Simulation summary

PET-OMAD-S (machine-learned potential) gives CSi [P3m1] (under uniaxial strain of +2% in the [11̄00] direction) a mean lattice thermal conductivity at 300 K of 273.5 W/(m K), a lattice thermal conductivity across the c axis at 300 K of 310.9 W/(m K), a lattice thermal conductivity along the c axis at 300 K of 198.9 W/(m K) and a mean lattice thermal conductivity at 300 K with a single isotope of each element of 304.4 W/(m K). In experiments on unstrained CSi (4H, P63mc), the thermal conductivity is 345 W/(m K) (single crystal, along c, 300 K, semi-insulating). In experiments on unstrained CSi (hexagonal (listed as wurtzite), P63mc), the thermal conductivity is 4.9 W/(cm K). In experiments on unstrained CSi (hexagonal α, P63mc), the thermal conductivity is 490 W/(m K) (single crystal, in the basal plane, 298 K).
PET-OMat-S+D3(BJ) (machine-learned potential) predicts that zinc-blende CdTe [F-43m] (+0.75% biaxial strain in the (111) plane) has a mean lattice thermal conductivity at 300 K of 5.503 W/(m K), a lattice thermal conductivity across the c axis at 300 K of 5.566 W/(m K), a lattice thermal conductivity along the c axis at 300 K of 5.378 W/(m K) and a mean lattice thermal conductivity at 300 K with a single isotope of each element of 5.628 W/(m K). When unstrained CdTe (F-43m) is measured, the thermal conductivity is 0.06 W/(cm K) (300 K). When unstrained CdTe (sphalerite, F-43m) is measured, the thermal conductivity is 5.85 W/(m K) (300 K). When unstrained CdTe (zincblende, F-43m) is measured, the thermal conductivity is 0.06 W/(cm K).
GGA-PBEsol gives zinc-blende CdS a mean lattice thermal conductivity at 300 K of 15.93 W/(m K) and a mean lattice thermal conductivity at 300 K with a single isotope of each element of 16.83 W/(m K). When CdS (P63mc) is measured, the thermal conductivity is 0.2 W/(cm K) (300 K).
PET-MAD-S 1.6 (machine-learned potential) predicts that ordered Ga₀.₂₅Sc₀.₇₅N [R3̄m] has a mean lattice thermal conductivity at 300 K of 8.378 W/(m K), a lattice thermal conductivity across the c axis at 300 K of 10.51 W/(m K), a lattice thermal conductivity along the c axis at 300 K of 4.117 W/(m K) and a mean lattice thermal conductivity at 300 K with a single isotope of each element of 8.401 W/(m K).
PET-MAD-S 1.6 (machine-learned potential) gives PbFCl-type FLaS (biaxially strained by -1.5% in the (001) plane) a mean lattice thermal conductivity at 300 K of 5.506 W/(m K), a lattice thermal conductivity across the c axis at 300 K of 6.150 W/(m K), a lattice thermal conductivity along the c axis at 300 K of 4.219 W/(m K) and a mean lattice thermal conductivity at 300 K with a single isotope of each element of 5.516 W/(m K).
PET-OMat-S (machine-learned potential) gives zinc-blende GaAs [F-43m] (+1.2% uniaxial strain along [110]) a mean lattice thermal conductivity at 300 K of 30.79 W/(m K) and a mean lattice thermal conductivity at 300 K with a single isotope of each element of 31.41 W/(m K). In the lab, unstrained GaAs (zincblende, F-43m) shows a thermal conductivity of 0.455 W/(cm K), or 45.5 W/(m K) (300 K).
GGA-PBEsol predicts that cubic diamond (C) has a mean lattice thermal conductivity at 300 K of 2374 W/(m K) and a mean lattice thermal conductivity at 300 K with a single isotope of each element of 3279 W/(m K). In the lab, it shows a thermal conductivity of 2400 W/(m K) (single crystal, 295 K).
PET-MAD-S 1.6 (machine-learned potential) gives AsKZn [P6̄m2] a mean lattice thermal conductivity at 300 K of 4.905 W/(m K), a lattice thermal conductivity across the c axis at 300 K of 6.492 W/(m K), a lattice thermal conductivity along the c axis at 300 K of 1.732 W/(m K) and a mean lattice thermal conductivity at 300 K with a single isotope of each element of 5.009 W/(m K).
PET-OMat-S (machine-learned potential) gives Mg3Sb2 [P-3m1] a mean lattice thermal conductivity at 300 K of 1.123 W/(m K), a lattice thermal conductivity across the c axis at 300 K of 1.087 W/(m K), a lattice thermal conductivity along the c axis at 300 K of 1.193 W/(m K) and a mean lattice thermal conductivity at 300 K with a single isotope of each element of 1.127 W/(m K). Measurements on it find a thermal conductivity of 1.4 W/(m K) (300 K), a thermal conductivity of 1.55 W/(m K) (single crystal, in the basal plane, steady state below 300 K) and a thermal conductivity of 1.4 W/(m K) (300 K, lattice part, p-type, approximate).
PET-OMat-S+D3(BJ) (machine-learned potential) gives BaMg₂P₂ [P3̄m1] a mean lattice thermal conductivity at 300 K of 6.439 W/(m K), a lattice thermal conductivity across the c axis at 300 K of 6.905 W/(m K), a lattice thermal conductivity along the c axis at 300 K of 5.508 W/(m K) and a mean lattice thermal conductivity at 300 K with a single isotope of each element of 6.532 W/(m K).
PET-OMAD-S+D3(BJ) (machine-learned potential) gives CaMg₂Sb₂ [P3̄m1] (biaxially strained by +1% in the (0001) plane) a mean lattice thermal conductivity at 300 K of 5.862 W/(m K), a lattice thermal conductivity across the c axis at 300 K of 5.847 W/(m K), a lattice thermal conductivity along the c axis at 300 K of 5.893 W/(m K) and a mean lattice thermal conductivity at 300 K with a single isotope of each element of 5.929 W/(m K). In the lab, unstrained CaMg2Sb2 (P-3m1) shows a thermal conductivity of 4.55 W/(m K) (polycrystal, 295 K, laser flash).
PET-MAD-S 1.6 (machine-learned potential) predicts that magnesite (CMgO₃) has a mean lattice thermal conductivity at 300 K of 16.27 W/(m K), a lattice thermal conductivity across the c axis at 300 K of 16.11 W/(m K), a lattice thermal conductivity along the c axis at 300 K of 16.61 W/(m K) and a mean lattice thermal conductivity at 300 K with a single isotope of each element of 16.68 W/(m K). Experimentally, it has a thermal conductivity of 7.32 W/(m K) (polycrystal, 99% dense, 308 K, steady state) and a thermal conductivity of 5.83 W/(m K) (magnesite, polycrystal, 298 K, average over crystal orientations).
PET-OMat-S (machine-learned potential) gives GeHfNi [F4̄3m] (biaxially strained by -3.6% in the (001) plane) a mean lattice thermal conductivity at 300 K of 18.23 W/(m K), a lattice thermal conductivity across the c axis at 300 K of 19.28 W/(m K), a lattice thermal conductivity along the c axis at 300 K of 16.12 W/(m K) and a mean lattice thermal conductivity at 300 K with a single isotope of each element of 18.97 W/(m K).
PET-MAD-S 1.6 (machine-learned potential) predicts that OZn has a mean lattice thermal conductivity at 300 K of 55.37 W/(m K), a lattice thermal conductivity across the c axis at 300 K of 50.81 W/(m K), a lattice thermal conductivity along the c axis at 300 K of 64.49 W/(m K) and a mean lattice thermal conductivity at 300 K with a single isotope of each element of 62.19 W/(m K). In the lab, OZn (P63mc) shows a thermal conductivity of 54 W/(m K) (300 K, handbook value), a thermal conductivity of 60 W/(m K) (wurtzite, in the basal plane) and a thermal conductivity of 54 W/(m K) (single crystal, along c, 300 K).
PET-OMat-S (machine-learned potential) gives AlN (biaxially strained by +2% in the (0001) plane) a mean lattice thermal conductivity at 300 K of 213.1 W/(m K), a lattice thermal conductivity across the c axis at 300 K of 217.7 W/(m K), a lattice thermal conductivity along the c axis at 300 K of 203.8 W/(m K) and a mean lattice thermal conductivity at 300 K with a single isotope of each element of 213.2 W/(m K). Experiment gives unstrained AlN (P63mc) a thermal conductivity of 170 W/(m K) (packaging material) and a thermal conductivity of 180 W/(m K) (ceramic, sintered). Experiment gives unstrained AlN (wurtzite, P63mc) a thermal conductivity of 2.85 W/(cm K), or 285 W/(m K) (300 K, highest measured value).
PET-MAD-S 1.6 (machine-learned potential) gives FeSi-type RuSi [P213] a mean lattice thermal conductivity at 300 K of 8.723 W/(m K) and a mean lattice thermal conductivity at 300 K with a single isotope of each element of 8.915 W/(m K).
PET-OMat-S (machine-learned potential) predicts that NiSiTi [F4̄3m] (at a pressure of 15 GPa) has a mean lattice thermal conductivity at 300 K of 45.77 W/(m K) and a mean lattice thermal conductivity at 300 K with a single isotope of each element of 51.41 W/(m K).
PET-MAD-S 1.6 (machine-learned potential) gives MgZn3Te4 [I-42m] a mean lattice thermal conductivity at 300 K of 16.82 W/(m K), a lattice thermal conductivity across the c axis at 300 K of 17.29 W/(m K), a lattice thermal conductivity along the c axis at 300 K of 15.89 W/(m K) and a mean lattice thermal conductivity at 300 K with a single isotope of each element of 17.50 W/(m K).
PET-OMat-S (machine-learned potential) predicts that ordered AlAs₀.₅Sb₀.₅ [P4̄m2] (under uniaxial strain of -2.4% in the [001] direction) has a mean lattice thermal conductivity at 300 K of 37.45 W/(m K), a lattice thermal conductivity across the c axis at 300 K of 39.70 W/(m K), a lattice thermal conductivity along the c axis at 300 K of 32.95 W/(m K) and a mean lattice thermal conductivity at 300 K with a single isotope of each element of 38.05 W/(m K).
PET-OMat-S (machine-learned potential) gives SeZn (under uniaxial strain of -1% in the [001] direction) a mean lattice thermal conductivity at 300 K of 15.74 W/(m K), a lattice thermal conductivity across the c axis at 300 K of 15.68 W/(m K), a lattice thermal conductivity along the c axis at 300 K of 15.86 W/(m K) and a mean lattice thermal conductivity at 300 K with a single isotope of each element of 16.56 W/(m K). As measured, unstrained SeZn (F-43m) has a thermal conductivity of 18 W/(m K) (300 K, CVD material), a thermal conductivity of 0.19 W/(cm K) (298 K) and a thermal conductivity of 18 W/(m K) (polycrystal, CVD).
GGA-PBEsol predicts that cubic AsB [F4̄3m] has a mean lattice thermal conductivity at 300 K of 1218 W/(m K) and a mean lattice thermal conductivity at 300 K with a single isotope of each element of 1397 W/(m K). In the lab, it shows a thermal conductivity of 1320 W/(m K) (295 K).
PET-OMAD-S (machine-learned potential) predicts that C₃Si₂Ti [I4̄m2] (biaxially strained by -1% in the (001) plane) has a mean lattice thermal conductivity at 300 K of 114.8 W/(m K), a lattice thermal conductivity across the c axis at 300 K of 141.4 W/(m K) and a mean lattice thermal conductivity at 300 K with a single isotope of each element of 127.6 W/(m K).
PET-MAD-S 1.6 (machine-learned potential) predicts that rock-salt CaTe (at a pressure of 6 GPa) has a mean lattice thermal conductivity at 300 K of 22.46 W/(m K) and a mean lattice thermal conductivity at 300 K with a single isotope of each element of 24.12 W/(m K).
PET-MAD-S 1.6 (machine-learned potential) predicts that FLi (biaxially strained by +1% in the (111) plane) has a mean lattice thermal conductivity at 300 K of 12.09 W/(m K), a lattice thermal conductivity across the c axis at 300 K of 11.87 W/(m K), a lattice thermal conductivity along the c axis at 300 K of 12.53 W/(m K) and a mean lattice thermal conductivity at 300 K with a single isotope of each element of 12.16 W/(m K). As measured, unstrained FLi (Fm-3m) has a thermal conductivity of 0.1 W/(cm K) (273 K, lattice part, isotopically pure 7Li). As measured, unstrained FLi (cubic, Fm-3m) has a thermal conductivity of 11.3 W/(m K).